Calculated properties

Zn2Sn2SbAs3 (space group C2), holes; HSE06+SOC; highest power factor over relaxation time (with a coefficient of at least 100 microvolt per K, 300 K) 3.9 ×10¹⁰ W/(m K² s); highest power factor over relaxation time (with a coefficient of at least 100 microvolt per K, 600 K) 18 ×10¹⁰ W/(m K² s); highest power factor over relaxation time (with a coefficient of at least 100 microvolt per K, 900 K) 44 ×10¹⁰ W/(m K² s)
MgTiRhAl (space group F-43m); r²SCAN; rms displacement along one axis at 298 K (Mg) 0.085 Å; rms displacement along one axis at 298 K (Ti) 0.070 Å; rms displacement along one axis at 298 K (Rh) 0.070 Å; rms displacement along one axis at 298 K (Al) 0.077 Å
hcp Al, calculated at 300 K; r²SCAN (remark: metallic, and in good metals electrons carry most of the heat; the lattice part leaves out scattering by electrons, so may be too high); electronic thermal conductivity by Wiedemann Franz at 300 K 300 W/(m K); lattice thermal conductivity (a) 12 W/(m K); lattice thermal conductivity (b) 12 W/(m K); lattice thermal conductivity (c) 9.8 W/(m K) [experimental value: Al (Fm-3m): thermal conductivity = 230 W/(m K) (300 K), thermal conductivity = 2.3 W/(cm K), or 230 W/(m K) (at 273 or 293 K)]
Mg2FeF6 (space group P42/mnm); HSE; electronic permittivity 2.07; refractive index 1.44; birefringence 0.016; reflectance below the gap 0.032; electronic polarisability 6.37 Å³ per formula unit
sphene (TiCaSiO5) (space group C2/c, no. 15), mobile holes (h⁺); HSE06+SOC; Seebeck coefficient at 900 K (doping 1e+18 per cm³) 850 μV/K; Seebeck coefficient at 900 K (doping 1e+19 per cm³) 652 μV/K; Seebeck coefficient at 900 K (doping 1e+20 per cm³) 454 μV/K; Seebeck coefficient at 900 K (doping 1e+21 per cm³) 257 μV/K
RbAs (space group P212121, no. 19); r2SCAN+rVV10; isochoric specific heat at 298 K 0.303 J/(g K)
MnZnBaTe3 (space group Cmcm, no. 63); HSE; electronic permittivity 7.64; refractive index 2.76; birefringence 0.172; reflectance below the gap 0.220; electronic polarisability 29.5 Å³ per formula unit
Ir2CaO6 (space group Pnma, no. 62); r²SCAN; rms displacement along one axis at 298 K (Ca) 0.075 Å; rms displacement along one axis at 298 K (Ir) 0.052 Å; rms displacement along one axis at 298 K (O) 0.075 Å
TbB3O6 (space group Pbcn, no. 60); r²SCAN; vibrational free energy (50 K) 113 meV/atom; vibrational free energy (100 K) 112 meV/atom; vibrational free energy (200 K) 106 meV/atom; vibrational free energy (298 K) 96 meV/atom; vibrational free energy (600 K) 35 meV/atom; vibrational free energy (1000 K) -94 meV/atom
IrInBiO6 (space group P-31c, no. 163); r²SCAN; rms displacement at 298 K (O, c) 0.107 Å; rms displacement at 298 K (O, perpendicular to c) 0.092 Å
LaSiP3 (space group P21/c, no. 14); r²SCAN; electron Frohlich coupling 0.559; electron polaron binding 16 meV; electron polaron mass 0.55 m_e; mean longitudinal polar phonon 28 meV
ZnGd2BaO5 (space group Pnma, no. 62); HSE; electronic permittivity 4.10; refractive index 2.03; birefringence 0.022; reflectance below the gap 0.115; electronic polarisability 15.6 Å³ per formula unit
AgLaSb2 (space group P4/nmm, no. 129); r²SCAN; plasma energy 4.5 eV; root mean square Fermi speed 1.04 ×10⁶ m/s; coupling weighted logarithmic mean phonon energy 8.2 meV; coupling weighted root mean square phonon energy 10 meV; lambda times mean square phonon energy 40 meV²; phonon energy below which half of lambda lies 9.0 meV [experimental value: plasma energy = 5.01 eV (single crystal, in the basal plane, 295 K, reflectivity)]
SnCdCu2Te3S (space group Cm, no. 8); HSE06+SOC; undoped carriers of each sign (300 K) 3.4e+13 per cm³; undoped carriers of each sign (600 K) 4.9e+16 per cm³; undoped carriers of each sign (900 K) 8.1e+17 per cm³
In4CuAg3Te8 (space group P-4, no. 81); HSE06+SOC; undoped conductivity over relaxation time (600 K) 0.0017 ×10¹⁸ per Ω m s; undoped conductivity over relaxation time (900 K) 0.036 ×10¹⁸ per Ω m s
Cd4HgS5 (space group R3m, no. 160); r2SCAN and r2SCAN+rVV10; refractive indices for light polarised (across c) 2.504; refractive indices for light polarised (along c) 2.455
Bi2Ba4O (space group I4mm, no. 107), electrons in the conduction band; r2SCAN+SOC (remark: The undoped crystal's own electrons and holes change the coefficient by 10 μV/K or more up to 10¹⁸ per cm³ at 600 K and up to 10¹⁹ at 900 K, and the second set's often at heavier doping and lower temperature too. Those values hang on the gap, and on giving electrons and holes the same relaxation time. r2SCAN usually makes a gap too narrow. HSE06 gives these bands a gap of 0.49 eV); Seebeck coefficient at 300 K (doping 1e+18 per cm³) -311 μV/K; Seebeck coefficient at 300 K (doping 1e+19 per cm³) -138 μV/K; Seebeck coefficient at 300 K (doping 1e+20 per cm³) -45 μV/K; Seebeck coefficient at 300 K (doping 1e+21 per cm³) -34 μV/K
rock-salt ScP (space group Fm-3m); r²SCAN; plasma energy 2.7 eV; root mean square Fermi speed 0.72 ×10⁶ m/s; states of both spins at Fermi level 0.10 per eV per atom; electron phonon coupling lambda 0.11; transport electron phonon coupling 0.11; phonon energy below which half of the transport coupling lies 37 meV
Cd2GeAs4 (space group Pnma, no. 62), calculated at 300 K; r²SCAN; frequency below which heat is carried (50%) 25 cm-1; frequency below which heat is carried (90%) 66 cm-1
SrCuSbOSe2 (space group P21/m); r²SCAN; isochoric specific heat at 298 K 0.312 J/(g K)
InAuTi (space group F-43m, no. 216); r²SCAN; electron Frohlich coupling 0.122; electron polaron binding 3.1 meV; electron polaron mass 0.71 m_e; hole Frohlich coupling 0.206; hole polaron binding 5.3 meV; mean longitudinal polar phonon 26 meV
Ge3P4 (space group P-43m, no. 215); r²SCAN; rms displacement along one axis at 298 K (Ge) 0.085 Å; rms displacement along one axis at 298 K (P) 0.090 Å
CoNa3O3 (space group P-1, no. 2), calculated at 300 K; r2SCAN+U; frequency below which heat is carried (50%) 62 cm-1; frequency below which heat is carried (90%) 197 cm-1
InMnO3 (space group P63cm, no. 185); r2SCAN+U and HSE06; electronic permittivity 4.90; ionic permittivity 11.1; refractive index 2.21; birefringence 0.105; reflectance below the gap 0.143; electronic polarisability 7.82 Å³ per formula unit